Simulation summary

| Compound | Space group | System | Theory | Remark | Result | experiment |
|---|---|---|---|---|---|---|
| Ge2Se2SnTe | P3m1 | +0.75% uniaxial strain along [11-20] | CHGNet 0.3.0 (machine-learned potential) | doubtful: it relaxed to a cell whose proportions differ from the given one's by over 8% | E_strained − E_unstrained -16.26 meV/atom; uniaxial tensile stress (negative in compression) 0.029 GPa | - |
| BiSSbTe2 | R3m | - | r²SCAN | doubtful: it includes the strain energy of another functional's geometry | formation energy -0.2 eV/atom | - |
| Hf2N5Ti2V | R-3m | -1.5% uniaxial strain along [11-20] | PET-OMAD-S (machine-learned potential) | - | volume 10 Å³/atom | - |
| MgZn5O6 | Cm | -1.2% biaxial strain in the (001) plane | rigid-ion Morse (force field) | - | volume 12 Å³/atom | - |
| GeNi3PtSi3 | Pm | at 8 GPa | MACE-MPA-0 (machine-learned potential) | - | volume 13 Å³/atom | - |
| Bi2GaSbTe6 | Cm | +1.5% biaxial strain in the (100) plane | LDA | doubtful | DOS within ~0.2 eV of EF 0.130 states/eV per atom | - |
| AuNb6Pt | Pm-3 | -1.6% biaxial strain in the (001) plane | GGA-PBE | - | DOS within ~0.2 eV of EF 1.206 states/eV per atom; E_strained − E_unstrained 13.03 meV/atom; mean in-plane normal stress in the tension-positive convention -7.188 GPa | - |
| GaBP2 | P-4m2 | at 5 GPa | GW (G0W0 from PBE) | - | theoretical direct band gap 1.337 eV | - |
| Rb4S4Se | P-43m | - | MACE-MPA-0 (machine-learned potential) | without LO-TO splitting | highest Γ-point phonon frequency 299 cm^-1 | - |
| Co3Mn | R-3m | -1.5% biaxial strain in the (0001) plane | revPBE | - | net magnetization 2.0 μ_B/atom | unstrained Co0.75Mn0.25 (alloy, Fm-3m): saturation moment per atom 0.5 μB (magnetisation) |
| CoGePt3Si3 | Pm | at 16 GPa | GGA-PBE | - | unit-cell parameter a 5.385 Å; cell parameter along the b axis 3.466 Å; c-axis length 5.870 Å; crystallographic density Dx 12.14 g/cc; mean nearest-neighbor separation 2.336 Å; average Co-site bond length (10 nearest neighbors) 2.520 Å | - |
| CuAg2TeS3Br | Cm | - | GGA-PBEsol | - | volume 23 Å³/atom | - |
| Pt3Zn3AlSn | Amm2 | at 6 GPa | MACE-MPA-0 (machine-learned potential) | - | volume 15 Å³/atom | - |
| Mo | Im-3m | -1.2% uniaxial strain along [111] | GGA-PBEsol | - | theoretical energy band gap 0.0 eV | unstrained Mo (Im-3m): band gap 0 eV (a metal, no gap) |
| Al2Cu | I4/mmm | +2.4% biaxial strain in the (001) plane | MACE-MPA-0 (machine-learned potential) | - | E_strained − E_unstrained 6.986 meV/atom; mean in-plane normal stress in the tension-positive convention 3.066 GPa | - |
| ordered Sn0.25Si0.75 | Fmm2 | - | PET-MAD-S 1.6 (machine-learned potential) | without LO-TO splitting | highest Γ-point phonon frequency 463 cm^-1 | - |